When Na2LiAlH6 in Fm-3m is calculated with PET-OMAD-S (machine-learned potential), the volume per atom is 9.7 Å3/atom. We ran r2SCAN meta-GGA on LaYO3 in P3m1 ((10-10) biaxial strain, ε = +3%) and found that its volume per atom is 15.4 Å3/atom. We ran r2SCAN meta-GGA on 4H-GeC in P63mc (remark: doubtful) and found that its me* is 0.32 mₑ. In the lab, Al (Fm-3m) shows a volume of 16.41 Å³/atom (diffraction). We ran r2SCAN meta-GGA on hcp Al and found that its volume per atom is 16.0 Å3/atom. When WMoRuO9 in P4mm ((110) biaxial strain, ε = +1%) is calculated with DFT (PBEsol), the volume per atom is 13.6 Å3/atom. When SiWO5 in Pm (+0.5% biaxial strain in the (001) plane) is calculated with DFT (PBEsol), the cell length a is 5.029 Å, the length of lattice vector b is 3.275 Å, the c lattice constant is 6.269 Å, the ρ is 5.076 g/cm³, the ⟨dNN⟩ is 1.741 Å and the shortest bond length from O to its first coordination sphere is 1.663 Å. When anatase HfO2 in I41/amd is calculated with DFT (PBEsol) (remark: doubtful), the total-energy difference E − E_Pca21 is 17.76 meV/atom. When Sn3GeO8 in Cmmm (+2% uniaxial strain along [010]) is calculated with DFT (PBE), the me* is 0.16 mₑ. We ran PBE+D3(BJ) on ordered AlSe0.5S0.5 in P-3m1 (in the Ga2SeS lattice) (remark: without LO-TO splitting) and found that its highest Γ-point phonon frequency is 474 cm-1. We ran PBE0@PBE on a sheet of Zn2NI (remark: doubtful) and found that its conduction band minimum below the vacuum level is 3.38 eV. We ran PET-MAD-S 1.6 (machine-learned potential) on rock salt CdS and found that its ΔE relative to the WZ phase is 78.05 meV/atom. We ran DFT (PBEsol) on CuZr in Pm-3m ((111) biaxial strain, ε = +2%) and found that its average electron speed at the Fermi level is 2.898 10⁵ m/s, its strain energy is 7.881 meV/atom and its ⟨σ∥⟩ (tension positive) is 3.795 GPa. When Nb3TaCN3 in Pmm2 (in the Nb3VCN3 lattice) is calculated with optB88-vdW, the electronic density of states near the Fermi level (within about 0.2 eV) is 0.450 states/eV per atom. We ran HSE06@PBE on MgCdZn2O4 in P3m1 (at 8 GPa) and found that its theoretical bandgap is 2.08 eV. We ran DFT (PBEsol) on ordered TiSe0.5Te1.5 in P3m1 and found that its theoretical bandgap is 0.00 eV. When In2B5AlN8 in P3m1 is calculated with DFT (PBE), the electronic density of states near the Fermi level (within about 0.4 eV) is 0.066 states/eV per atom. When ordered Ge0.5Sn2.5N4 in Pm ((001) biaxial strain, ε = +1%) is calculated with MACE-MPA-0 (machine-learned potential), the strain energy is 1.783 meV/atom and the ⟨σ∥⟩ (tension positive) is 1.754 GPa. We ran DFT-LDA on ordered NiGe0.5Si0.5 in P21/m (under an applied pressure of 8 GPa) and found that its D(EF) is 0.246 states/eV per atom. When ordered CdSe0.5Te0.5 in R3m is calculated with PET-MAD-S 1.6 (machine-learned potential), the enthalpy of formation is -0.66 eV per atom. When Cu2InGaO4 in P-3m1 is calculated with r2SCAN meta-GGA, the shear modulus (VRH average) is 46.74 GPa, the E_VRH is 127.2 GPa, the stiffness matrix element C11 is 200.7 GPa, the stiffness matrix element C12 is 91.99 GPa and the stiffness matrix element C13 is 111.1 GPa. We ran DFT (PBEsol) on an ultrathin sheet of ordered Hf0.5Zr0.5SnSe4 (uniaxially strained in-plane by -2.4%, normal to a shortest lattice vector) (remark: doubtful: the k-mesh, or the interpolation on it, may be too coarse) and found that its lowest zone-center optical phonon frequency (negative if imaginary) is -92.31 cm-1. We ran DFT (PBE) on ordered W0.5Mo0.5N in P-6m2 ((0001) biaxial strain, ε = +1%) and found that its lowest zone-center optical phonon frequency (negative if imaginary) is 102.3 cm-1. When In2NSb in Cm (uniaxial [100] strain of -3.6%, laterally clamped) is calculated with DFT (PBEsol), the theoretical bandgap is 0.00 eV. We ran DFT-LDA on ordered Rb0.5Na0.5PbCl3 in P4/mmm (under an applied pressure of 3 GPa) and found that its me* is 0.47 mₑ. In the lab, unstrained NbC (cubic, Fm-3m) shows a shear modulus of 200 GPa (293 K), a Young's modulus of 500 GPa (300 to 700 K) and a Poisson's ratio of 0.22 (293 K). When NbC in Fm-3m (in the VC lattice) is calculated with PET-OMAD-S (machine-learned potential), the shear modulus (VRH average) is 274.3 GPa, the E_VRH is 734.9 GPa, the stiffness matrix element C11 is 1582 GPa, the stiffness matrix element C12 is 354.1 GPa, the stiffness matrix element C44 is 148.9 GPa and the Poisson's ratio νH in the Hill approximation is 0.340. We ran rSCAN on an ultrathin sheet of GeSb2SeTe3 (remark: doubtful: the k-points may have missed a band edge, or a crossing of bands) and found that its IP is 5.25 eV. We ran optB86b-vdW on full-Heusler NbFe2Al and found that its enthalpy of formation is -0.43 eV per atom. We ran DFT-LDA on MnPS3 in C2/m ((001) biaxial strain, ε = +1.6%) and found that its total magnetic moment per atom is 0.00 μ_B/atom. We ran DFT (PBE) on ordered Mg0.5Zn0.5O in P3m1 ((0001) biaxial strain, ε = +0.5%) and found that its cell length a is 3.314 Å, its c lattice constant is 10.38 Å, its ρ is 4.093 g/cm³, its ⟨dNN⟩ is 2.000 Å, its shortest bond length from Zn to its first coordination sphere is 2.006 Å and its longest Zn bond length in the first coordination shell is 2.024 Å. We ran PET-MAD-S 1.6 (machine-learned potential) on GeSi11 in Cm and found that its lowest zone-center optical phonon frequency (negative if imaginary) is 101.4 cm-1. When Ir2Co3 in Immm ((001) biaxial strain, ε = -1.5%) is calculated with DFT (PBE), the total magnetic moment per atom is 0.94 μ_B/atom. We ran DFT-LDA on PtSnTa2Se8 in P3m1 and found that its electronic density of states near the Fermi level (within about 0.4 eV) is 0.350 states/eV per atom.